Simulation summary

Compound; Space group; System; observed; Theory; Remark; Result
copper(I) tetrabromoaluminate; I-4; at the lattice parameters of CuAlCl4; -; HSE06; without LO-TO splitting; top zone-centre optical mode 403 1/cm
Al2HgTe4; P-42m; -; -; LDA; -; mean atomic volume 30.5 Å³/atom
Ce2N2Se; P-3m1; -; -; DD-r2SCANH; -; calculated lowest direct band-gap energy E_dir 1.736 eV
TiSb2O6F2; P-3; -; -; r2SCAN+D3(BJ); without LO-TO splitting; top zone-centre optical mode 862 1/cm
InPt6Ge; P4/mmm; -; -; SevenNet-0 (machine-learned potential); -; enthalpy of formation -0.34 eV/atom
4H-SnS2; P63mc; -; band gap = 2.22 eV (4-layer polytype, optical absorption); HSE06+D3; -; calculated energy gap 2.35 eV
Al6Cu3Sc2Hf; C2/m; -; -; PET-MAD-S 1.6 (machine-learned potential); -; bulk modulus K 95 GPa
Sc2MgGeO6; P-3m1; (0001) biaxial strain, ε = +0.8%; -; LDA+SOC; without LO-TO splitting; top zone-centre optical mode 802 1/cm